Simulation summary

InGaP2 [P3m1] / PBEsol / VRH shear modulus G: 39.23 GPa / aggregate Young's modulus Y (VRH): 99.84 GPa / elastic stiffness c11: 127.0 GPa / elastic stiffness c12: 48.63 GPa / elastic stiffness c13: 37.38 GPa
AsGa2AlN4 [Pm] / PET-MAD-S 1.6 (machine-learned potential) / VRH shear modulus G: 77.94 GPa / aggregate Young's modulus Y (VRH): 199.3 GPa
GeSi3C4 [P3m1], on the lattice of SnSi3C4 / PBE / VRH shear modulus G: 156.4 GPa / aggregate Young's modulus Y (VRH): 341.8 GPa / elastic stiffness c11: 369.6 GPa / elastic stiffness c12: 45.24 GPa / elastic stiffness c13: 10.00 GPa
Mg3ZnO4 [Pm-3m] / rigid-ion Morse (force field) / VRH shear modulus G: 103.5 GPa / aggregate Young's modulus Y (VRH): 258.8 GPa / ΔE (vs. R-3m phase): 1.58 meV per atom
IrNi [P4/mmm], lattice parameters set to CoNi values / PBEsol / VRH shear modulus G: 253.8 GPa / aggregate Young's modulus Y (VRH): 676.0 GPa / elastic stiffness c11: 1201 GPa / elastic stiffness c12: 437.8 GPa / elastic stiffness c13: 521.9 GPa / elastic stiffness c33: 769.1 GPa
InGa4PSb4 [R3m] / PET-OMat-S (machine-learned potential) / VRH shear modulus G: 25.12 GPa / aggregate Young's modulus Y (VRH): 63.50 GPa / elastic stiffness c11: 79.51 GPa / elastic stiffness c12: 27.95 GPa / elastic stiffness c13: 23.91 GPa / elastic stiffness c33: 92.85 GPa
KAg2Cl3 [Immm] / PBEsol / VRH shear modulus G: 6.68 GPa / aggregate Young's modulus Y (VRH): 18.85 GPa / polycrystalline Poisson's ratio ν (Hill average): 0.411 / vL (polycrystal): 3.188 km s⁻¹ / speed of sound (shear waves, polycrystal): 1.240 km s⁻¹
wurtzite InP / PBE / VRH shear modulus G: 30.93 GPa / aggregate Young's modulus Y (VRH): 79.08 GPa / elastic stiffness c11: 104.5 GPa / elastic stiffness c12: 42.32 GPa / elastic stiffness c13: 30.61 GPa [measured: InP (F-43m): shear modulus 34.3 GPa (isotropic average of measured elastic constants), Young's modulus 89 GPa]
cubic perovskite CsGeBr3 / CHGNet 0.3.0 (machine-learned potential) / VRH shear modulus G: 6.01 GPa / aggregate Young's modulus Y (VRH): 16.45 GPa / elastic stiffness c11: 27.95 GPa / elastic stiffness c12: 17.08 GPa / elastic stiffness c44: 6.43 GPa / polycrystalline Poisson's ratio ν (Hill average): 0.368
LiCu2H6 [P321] / PET-OMat-S (machine-learned potential) / VRH shear modulus G: 34.29 GPa / aggregate Young's modulus Y (VRH): 86.32 GPa / elastic stiffness c11: 115.3 GPa / elastic stiffness c12: 36.14 GPa / elastic stiffness c13: 25.32 GPa / elastic stiffness c33: 132.5 GPa
rock salt GeTe / LDA / VRH shear modulus G: 48.98 GPa / aggregate Young's modulus Y (VRH): 115.3 GPa / elastic stiffness c11: 183.0 GPa / elastic stiffness c12: -2.07 GPa / elastic stiffness c44: 31.07 GPa [measured: GeTe (R3m): shear modulus 23.4 GPa (ultrasonic pulse-echo time of flight), Young's modulus 50.9 GPa (resonant ultrasound spectroscopy at room temperature)]
Pb2TiNbO6 [P4/mmm] / SevenNet-l3i5 (machine-learned potential) / VRH shear modulus G: 70.35 GPa / aggregate Young's modulus Y (VRH): 184.2 GPa / elastic stiffness c11: 285.8 GPa / elastic stiffness c12: 98.41 GPa / elastic stiffness c13: 101.0 GPa / elastic stiffness c33: 278.4 GPa
Heusler ZrCo2Sn [Fm-3m] / MACE-MPA-0 (machine-learned potential) / VRH shear modulus G: 63.12 GPa / aggregate Young's modulus Y (VRH): 166.6 GPa / elastic stiffness c11: 199.8 GPa / elastic stiffness c12: 131.0 GPa / elastic stiffness c44: 94.69 GPa / polycrystalline Poisson's ratio ν (Hill average): 0.320
TiNi2Sb [P63/mmc] / SevenNet-0 (machine-learned potential) / VRH shear modulus G: 16.78 GPa / aggregate Young's modulus Y (VRH): 48.47 GPa / elastic stiffness c11: 174.6 GPa / elastic stiffness c12: 156.8 GPa / elastic stiffness c13: 111.9 GPa / elastic stiffness c33: 191.1 GPa
cubic perovskite BaTiO3 / LDA / VRH shear modulus G: 124.7 GPa / aggregate Young's modulus Y (VRH): 308.2 GPa / elastic stiffness c11: 344.4 GPa / elastic stiffness c12: 118.8 GPa / elastic stiffness c44: 133.4 GPa [measured: Young's modulus 120 GPa (cubic, ceramic, above Tc), C11 214 GPa (cubic), C12 140 GPa (cubic), C44 119 GPa (cubic); BaTiO3 (P4mm): shear modulus 37 GPa (298 K)]
monoclinic Ga2O3 / GFN1-xTB (tight binding) / VRH shear modulus G: 29.38 GPa / aggregate Young's modulus Y (VRH): 81.42 GPa [measured: shear modulus 88 GPa (β, Voigt average from measured single-crystal stiffnesses), Young's modulus 228 GPa (β, single crystal)]